{"compound": "Ag₂NiSn", "space_group": "P4/nmm, tetragonal", "system": "-3% (001) biaxial strain", "method": "DFT (PBEsol)", "remark": "doubtful", "strain energy [meV/atom]": 6.598}
{"compound": "HfO₆Sr₂Zr", "space_group": "C2/m, monoclinic", "method": "MACE-MPA-0 (machine-learned potential)", "remark": "without LO-TO splitting", "highest Γ-point phonon frequency [cm-1]": 763}
{"compound": "F₈MnNi₃", "space_group": "P2/m, monoclinic", "method": "DFT (PBEsol)", "ΔHf [eV/atom]": -1.82}
{"compound": "Ba₂O₆SnZr", "space_group": "Fm3̄m, cubic", "system": "shear strain of +2.4% between the [001] and [110] directions", "method": "DFT (r2SCAN)", "remark": "doubtful", "electron effective mass m* [m_e]": 0.46}
{"compound": "SiC7", "space_group": "P-43m", "system": "+2.4% biaxial strain in the (001) plane", "method": "GFN1-xTB (tight binding)", "theoretical electronic band gap [eV]": 3.95}
{"compound": "Al₂GaP₃", "space_group": "P3m1, trigonal", "system": "-0.5% (112̄0) biaxial strain", "method": "HSE06@PBE", "theoretical electronic band gap [eV]": 2.21}
{"compound": "As₂Cu₃I₂Ta", "space_group": "Cm, monoclinic", "method": "DFT (PBEsol)", "ΔHf [eV/atom]": -0.03}
{"compound": "CuGaI₄", "space_group": "I4̄, tetragonal", "system": "+2.25% (001) biaxial strain, out-of-plane dimension fixed", "method": "DFT-LDA", "hole effective mass mh* harmonically averaged over directions [m_e]": 0.773}
{"compound": "copper tungsten sulfide (Cu₂WS₄)", "system": "ultrathin sheet, +4% in-plane uniaxial strain perpendicular to the shortest lattice vector", "method": "DFT (PBEsol)", "CBM depth below vacuum [eV]": 4.22}
{"compound": "Mo9PtCoCu", "space_group": "P4mm", "method": "MACE-MPA-0 (machine-learned potential)", "modulus of rigidity (Hill average) [GPa]": 46.42, "isotropic Young's modulus in the Voigt–Reuss–Hill (VRH) scheme [GPa]": 130.8, "C11 [GPa]": 278.6, "C12 [GPa]": 207.0, "C13 [GPa]": 228.3, "C33 [GPa]": 255.4}
{"compound": "pyrite cobalt disulfide", "method": "DFT (PBEsol)", "mass density [g/cm^3]": 5.180, "mean nearest-neighbour (NN) spacing [Å]": 2.219, "unit-cell edge length a [Å]": 5.404, "avg. NN distance at the Co site (6 neighbors) [Å]": 2.253, "measured": "density 4.8213 g/cm³ (300 K), a = 5.52 Å (cattierite, natural mineral, minor Ni and Fe)"}
{"compound": "As₂In₄PSb", "space_group": "P3m1, trigonal", "method": "PET-MAD-S 1.6 (machine-learned potential)", "volume [Å3/atom]": 29.2}
{"compound": "beta-Si3N4", "space_group": "P63/m", "system": "+0.75% uniaxial strain along [0001]", "method": "DFT (PBEsol)", "volume [Å3/atom]": 10.5, "measured": "unstrained Si3N4 (P63/m): volume 10.40 Å³/atom (295 K, diffraction)"}
{"compound": "WMoS2Se2", "space_group": "P-6m2", "system": "at 6 GPa", "method": "SevenNet-l3i5+D3(BJ) (machine-learned potential)", "remark": "without LO-TO splitting", "highest Γ-point phonon frequency [cm-1]": 448}
{"compound": "FeGaMo", "space_group": "I4mm, tetragonal", "method": "DFT (PBEsol)", "remark": "doubtful", "near-Fermi-level density of states (DOS, window half-width ≈ 0.2 eV) [states/eV per atom]": 0.749, "mean Fermi speed [10⁵ m/s]": 2.935}
{"compound": "SbScSeTe₂", "space_group": "R3m, rhombohedral", "method": "vdW-DF-C09", "ΔHf [eV/atom]": -0.82}